Simulation summary

Q: What does PBE+U give for ordered Hf0.5Zr0.5O2 [Pmma]?
A: The hole effective mass m_h* harmonically averaged over directions is 2.622 m_e.

Task: estimate the PET-OMat-S (machine-learned potential) result for cubic WO3 ((001) in-plane biaxial strain of +0.8%).
Answer: atomic volume 14.6 Å3/atom
As measured, unstrained WO3 (P21/c) has a volume of 13.24 Å³/atom (diffraction).

Q: What does PBE0@PBE give for ordered Mg0.5Zn0.5O [P3m1]?
A: The calculated E_gap is 4.46 eV.
Experimentally, Mg0.5Zn0.5O (alloy, P63mc) has a band gap of 4.5 eV (film).

Task: estimate the r2SCAN+rVV10 result for LiNbO3 [C2/m] (uniaxial [010] strain of -0.5%).
Answer: atomic volume 11.7 Å3/atom
Experiment gives unstrained LiNbO3 (R3c) a volume of 10.62 Å³/atom (293 K, diffraction).

Q: What does PET-MAD-S 1.6 (machine-learned potential) give for CaZrAg2Pb2 [P-62m]?
A: The enthalpy of formation is -0.27 eV/atom.

Q: What does SevenNet-l3i5 (machine-learned potential) give for TeGeO4 [Cmmm]?
A: The G_Hill is 73.62 GPa and the VRH-averaged elastic modulus E is 194.2 GPa.

Q: What does PET-MAD-S 1.6 (machine-learned potential) give for SnS [Pnma] ((100) in-plane biaxial strain of +3%)?
A: The atomic volume is 26.2 Å3/atom.
In the lab, unstrained SnS (Pnma) shows a volume of 24.54 Å³/atom (diffraction).

Q: What does r2SCAN give for HfAl [P4/mmm] (on the lattice of TiAl)?
A: The θ_D from the mean sound velocity is 391.4 K.

Q: What does PET-MAD-S 1.6 (machine-learned potential) give for ScAlO3 [R3c] (-0.8% biaxial strain in the (0001) plane)?
A: The atomic volume is 9.7 Å3/atom.
As measured, unstrained ScAlO3 (Pnma) has a volume of 9.30 Å³/atom (diffraction).

Q: What does HSE06 give for YInN2 [Pm]?
A: The calculated lowest direct bandgap is 2.168 eV.

Task: estimate the PBE result for Na2BaMgPNO8 [P3] (uniaxial [11-20] strain of +3.6%).
Answer: atomic volume 12.4 Å3/atom

Task: estimate the PBEsol result for Sc2InAl3N6 [Cm] ((001) in-plane biaxial strain of -3%).
Answer: atomic volume 9.8 Å3/atom

Task: estimate the r2SCAN result for GeCo [Pm-3m] ((001)-layered antiferromagnetic order).
Answer: N(E) within ~0.4 eV of E_F 0.440 states/eV per atom and maximum local spin moment 0.998 Bohr magnetons

Q: What does PBEsol give for VO2 [P42/mnm] (on the lattice of SnO2)?
A: The frequency of the lowest Γ-point optical mode (negative values denote imaginary frequencies) is -388.1 cm^-1.

Q: What does MACE-MPA-0 (machine-learned potential) give for SnSiO4 [P21] (-1.6% biaxial strain in the (100) plane)?
A: The strain energy is 1.337 meV atom⁻¹ and the average in-plane stress (tensile positive) is -0.719 GPa.

Q: What does PBE give for anatase-type ZrO2 (+3% equibiaxial strain in (001), other strain components zero)?
A: The strain energy is 30.54 meV atom⁻¹ and the average in-plane stress (tensile positive) is 10.52 GPa.

Task: estimate the SevenNet-l3i5 (machine-learned potential) result for C49 ZrSi2 ((001) in-plane biaxial strain of +1%).
Answer: atomic volume 17.1 Å3/atom
Experiment gives unstrained ZrSi2 (Cmcm) a volume of 16.79 Å³/atom (diffraction).

Q: What does PET-OMAD-S (machine-learned potential) give for ordered ZnSe0.8Te0.2 [Imm2]?
A: The G_Hill is 26.52 GPa, the VRH-averaged elastic modulus E is 69.14 GPa, the Poisson's ratio (Voigt–Reuss–Hill average) is 0.304, the longitudinal wave velocity of the polycrystalline aggregate is 4.151 km/s, the v_t (polycrystal) is 2.204 km/s and the θ_D from the mean sound velocity is 256.2 K.

Task: estimate the PBEsol result for L12 Ni3Fe [Pm-3m].
Answer: elastic stiffness constant C12 180.3 GPa, elastic stiffness constant C44 150.8 GPa and maximum local spin moment 2.866 Bohr magnetons
When it is measured, the C12 is 148 GPa (298 K), the C44 is 124 GPa (298 K) and the ordered moment is 2.97 μB (Cu3Au type (L1_2), for Fe, 298 K, neutron diffraction and magnetization).

Task: estimate the SCAN result for PbO [Pmn21].
Answer: calculated lowest direct bandgap 2.009 eV
As measured, PbO (P4/nmm) has a smallest direct gap of 2.84 eV (300 K, optical absorption).

Q: What does LDA give for CdTe (keeping the HgTe lattice)?
A: The average nearest-neighbor distance is 2.787 Å and the mean bond length between the Cd site and its 4 nearest neighbours is 2.787 Å.

Q: What does r2SCAN give for MgAl2CGe [P3m1] (+2.4% strain along the [0001] axis, no transverse cell relaxation)?
A: The N(E) within ~0.2 eV of E_F is 0.144 states/eV per atom, the strain energy is 3.672 meV atom⁻¹ and the uniaxial stress (+ tensile, − compressive) is 3.051 GPa.

Task: estimate the PBEsol result for LiSr4Mg [I422] ((100) in-plane biaxial strain of +3%).
Answer: N(E) within ~0.2 eV of E_F 1.120 states/eV per atom, strain energy 3.475 meV atom⁻¹ and average in-plane stress (tensile positive) 0.467 GPa

Task: estimate the PBE result for PdTe2 [P-3m1] (remark: doubtful).
Answer: ⟨v_F⟩ 5.963 10⁵ m/s